First-principles data

Compound & Space group & Case & Method & Remark & Result & measured \\
\hline
tetragonal CuIr & P4/mmm, tetragonal & - & PBEsol & - & product of resistivity and electron mean free path along the c direction 5.399 10⁻¹⁶ Ω m²; mixing energy relative to Ir and Cu in the Fm-3m structure 282.4 meV/atom & - \\
A15 Nb3Ge & Pm-3n & neutral Ge vacancy, 32-atom cell, Nb-rich & PET-OMat-S (machine-learned potential) & - & defect formation enthalpy ΔH$_f$ 3.02 eV & - \\
InAlPSb & Pmm2 & neutral Sb vacancy, 32-atom cell, from the pure elements & r2SCAN & doubtful: it includes the strain energy of another functional's geometry & defect formation enthalpy ΔH$_f$ 2.60 eV & - \\
trigonal TiSn$_2$S$_6$ & P-3m1, trigonal & Ti-site Sb, 1/4 substitution & PBE+D3(BJ) & - & substitution energy 3.12 eV & - \\
hexagonal MgS & P6$_3$mc, hexagonal & (10-10) surface plane, 3.5 Å thick & HSE06@PBE & - & E$_{vac}$ − E$_{CBM}$ 3.37 eV & - \\
orthorhombic ordered PtGe$_{0.25}$Si$_{0.75}$ & Pmc2$_1$, orthorhombic & neutral Si antisite on the Ge site, 32-atom simulation cell, with respect to the elemental phases & r2SCAN & doubtful: it includes the strain energy of another functional's geometry & defect formation enthalpy ΔH$_f$ -0.40 eV & - \\
monoclinic PtSSe & C2/m, monoclinic & Pt-site Sb (next to 2 S and 4 Se), Sb doping level: 25% & PBE+D3(BJ) & doubtful & density of states within about 0.4 eV of the Fermi energy 0.303 states/eV per atom & - \\
tetragonal NbP & I4$_1$md, tetragonal & - & PBEsol & - & volume 15.5 Å^3/atom & - \\
rhombohedral Be$_3$ZnS$_2$Se$_2$ & R3m, rhombohedral & - & PBEsol & - & a-axis length 3.612 angstrom; c lattice constant 35.69 angstrom; ρ$_{calc}$ 3.885 g/cm³; average nearest-neighbour interatomic distance 2.163 angstrom; smallest interatomic separation 2.086 angstrom & - \\
zinc-blende ZnS & F-43m & - & PBEsol & - & computed E$_{gap}$ 1.87 eV & band gap 3.7 eV (295 K, optical transmission) \\
SiGe & Cm & neutral Ge vacancy (site 1 of 5), 30-atom cell, Ge-rich & MACE-MPA-0 (machine-learned potential) & - & defect formation enthalpy ΔH$_f$ 2.16 eV & - \\
WMoTe4 & P-6m2 & under +1% of biaxial strain in the (0001) plane & rev-vdW-DF2 & - & a-axis length 3.571 angstrom; c lattice constant 14.00 angstrom & - \\
monoclinic ZnSnO$_3$ & C2/m, monoclinic & (100) surface plane, 12.6 Å thick & PBEsol & - & ionization potential 6.17 eV & - \\
Ru7Ir3 & P3m1 & - & PBE & - & density of states within about 0.4 eV of the Fermi energy 0.850 states/eV per atom & - \\
HfPdSi & Pnma & (001) surface, 7.5 Å film & PBEsol & - & average nearest-neighbour interatomic distance 2.543 angstrom; height difference between the highest and lowest nuclei in the film 6.066 angstrom; smallest interatomic separation 2.448 angstrom & - \\
rhombohedral ordered Mg$_{0.5}$Zn$_{0.5}$O & R-3m, rhombohedral & Zn-site In, biaxial ε$_∥$ = +1% in (0001) ({111} in cubic indices), 1/7 substitution & r2SCAN & - & computed widest band gap in the vicinity of the Fermi level 2.658 eV; computed HOMO-LUMO gap 0.000 eV & Mg0.5Zn0.5O (alloy): band gap 4.5 eV (film) \\
orthorhombic GeS & - & ultrathin sheet, N = 2 layers & PBEsol & - & ionization potential 4.95 eV & GeS (orthorhombic (GeS-type, Pnma)): ionisation energy 5.7 eV (photoemission) \\
orthorhombic Pd$_4$Pt$_2$Si$_3$ & Amm2, orthorhombic & - & WC & - & density of states within about 0.4 eV of the Fermi energy 0.205 states/eV per atom & - \\
rhombohedral Al$_2$O$_3$ & R3m, rhombohedral & (11-20) surface plane, 7.5 Å thick & PBEsol & - & ionization potential 6.71 eV & - \\
monoclinic PdPt$_7$Se$_8$ & Pm, monoclinic & - & PET-OMat-S (machine-learned potential) & - & formation energy -0.30 eV/atom & - \\
monoclinic ordered WS$_{0.75}$Te$_{1.25}$ & Pm, monoclinic & W-site Ta (site 3 of 4), Ta doping level: 25% & r2SCAN+D3(BJ) & - & density of states within about 0.4 eV of the Fermi energy 0.314 states/eV per atom & - \\
ZrTiN2 & R-3m & neutral N vacancy (next to 3 Ti and 3 Zr), 32-atom cell & PBEsol & - & density of states within about 0.4 eV of the Fermi energy 0.369 states/eV per atom & - \\
rhombohedral Al4C3 & R-3m & under -1.5% of biaxial strain in the (0001) plane & PBEsol & - & a-axis length 3.289 angstrom; c lattice constant 25.14 angstrom & unstrained Al4C3 (D71, R-3m): a = 3.33, c = 24.94 Å \\
trigonal CaCuAlSb$_2$ & P3m1, trigonal & (11-20) surface plane, 6.6 Å thick & PBEsol & - & E$_{surf}$ 0.57 J/m2 & - \\
Si5C & Imm2 & - & PBEsol & - & formation energy 0.12 eV/atom & - \\
orthorhombic CdSb & Pbca, orthorhombic & - & PET-MAD-S 1.6 (machine-learned potential) & - & volume 29.3 Å^3/atom & volume 28.46 Å³/atom (diffraction) \\
rhombohedral InBP$_2$ & R3m, rhombohedral & neutral P antisite on the B site, 28 atoms per supercell & PBEsol & - & density of states within about 0.4 eV of the Fermi energy 0.155 states/eV per atom & - \\
monoclinic ordered GeS$_{0.5}$Se$_{0.5}$ & Cm, monoclinic & (010) surface plane, 7.7 Å thick & RPBE & - & ionization potential 4.75 eV & GeS0.5Se0.5 (alloy, Pnma): ionisation energy 5.6 eV (XPS) \\
TiVSi4 & P2/c & (001) surface, 11.5 Å film & rev-vdW-DF2 & - & computed E$_{gap}$ 0.00 eV & - \\
monoclinic MgSnO$_2$ & Pm, monoclinic & - & PBE0@PBE & - & computed widest band gap in the vicinity of the Fermi level 3.477 eV; computed HOMO-LUMO gap 3.477 eV & - \\
monoclinic ScGa$_2$Al$_3$N$_6$ & Cm, monoclinic & neutral missing Al atom (site 1 of 3), 36-atom simulation cell, with respect to the elemental phases & PBEsol & - & defect formation enthalpy ΔH$_f$ 9.53 eV & - \\
cubic CsK$_3$IBr$_3$ & Pm-3m, cubic & neutral missing Cs atom, 32 atoms per supercell & PW91 & - & total spin magnetic moment of the cell 1.003 Bohr magnetons; maximum site-projected spin moment 0.095 Bohr magnetons & - \\